Q: What does Ziman's formula (on r2SCAN's electron-phonon coupling, with PBEsol's spin-orbit correction) give for monoclinic AgI2 (space group C2/m)?
A: The rise of the phonon-limited resistivity with temperature at 300 K in r2SCAN, with any correction for spin-orbit coupling is 0.339 % per K.

Q: What does r2SCAN meta-GGA give for Hf2CuGa3 (space group P3m1)?
A: The volume is 16.4 Å³ per atom.

Task: estimate the HSE06 hybrid DFT result for tetragonal MgHg4Te5 (space group I-4) (temperature: 300).
Answer: lattice thermal conductivity in its best direction at 300 K by the Boltzmann equation in HSE06 1.00 W/(m K), mean lattice thermal conductivity with one isotope of each element at 300 K by the Boltzmann equation in HSE06 0.99 W/(m K), share of the heat-carrying phonons' scattering that is by four-phonon collisions at 300 K by the Boltzmann equation in HSE06 28.3 %, free path beyond which half of the heat is carried at 300 K by the Boltzmann equation in HSE06 161.5 nm, lattice thermal conductivity along a at 300 K by the Boltzmann equation in HSE06 1.00 W/(m K) and lattice thermal conductivity along b at 300 K by the Boltzmann equation in HSE06 1.00 W/(m K)

Q: What does r2SCAN meta-GGA give for tetragonal NiAuGa4 (space group P4/mmm)?
A: The shear modulus is 37 GPa and the Young's modulus is 99 GPa.

Q: What does r2SCAN+rVV10 give for tetragonal BaCu4S4 (space group I4/m)?
A: The bulk modulus is 81 GPa.

Q: What does r2SCANh give for monoclinic RbTaS5 (space group P2_1/c)?
A: The static dielectric constant is 8.4.

Task: estimate the OFR2 result for CsCl-type FeCo.
Answer: volume 11.1 Å³ per atom
Measurements on it find a volume of 11.66 Å³/atom (diffraction).

Task: estimate the G₀W₀@r2SCAN, with spin-orbit coupling where it matters, averaged at 300 K, over all directions result for Cu2InGaTe4 (space group I-4) (start: r²SCAN, carriers: electrons).
Answer: mean electron mass by G0W0 0.07 mₑ

Q: What does r2SCAN meta-GGA give for tetragonal Fe3CoAl4 (space group P4/mmm) (no spin)?
A: The formation energy is -0.19 eV per atom.

Task: estimate the BSE on r2SCAN result for tetragonal Zn3BeS4 (space group I-42m).
Answer: linear dichroism of the S K edge 0.01 Mb and depth of the S K edge's first peak under the conduction band by the Bethe-Salpeter equation -0.4 eV

Q: What does HSE06 hybrid DFT give for monoclinic Hg2Cd2ZnSe5 (space group C2)?
A: The calculated least direct gap is 0.93 eV.

Task: estimate the r2SCAN meta-GGA result for orthorhombic Y3Ge3Si2 (space group Fdd2).
Answer: ratio of the second-greatest to the greatest of the three principal plasma energies 0.73, share of sunlight that a flat surface absorbs 47 %, transmittance of daylight through a film 200 nm thick 0.00 %, plasmonic quality −ε1/ε2 at 555 nm 0.00, reflectance at 555 nm 52 % and contrast of the reflectance between polarisations at 555 nm 2 points

Q: What does r2SCAN meta-GGA give for monoclinic InGaSnO5 (space group P2/m)?
A: The volume is 12.8 Å³ per atom.

Task: estimate the r2SCAN+rVV10 result for tetragonal BaSc2Bi2O (space group P4/mmm).
Answer: shear modulus 37 GPa and Young's modulus 91 GPa

Task: estimate the anisotropic Eliashberg theory in r2SCAN result for Sr2Ho3Se6 (space group C2/m).
Answer: superconducting temperature by anisotropic Eliashberg theory in r2SCAN 0.0 K

Task: estimate the anisotropic Eliashberg theory in r2SCAN result for TbNi2Ir3 (space group P6/mmm).
Answer: superconducting temperature by anisotropic Eliashberg theory in r2SCAN 2.0 K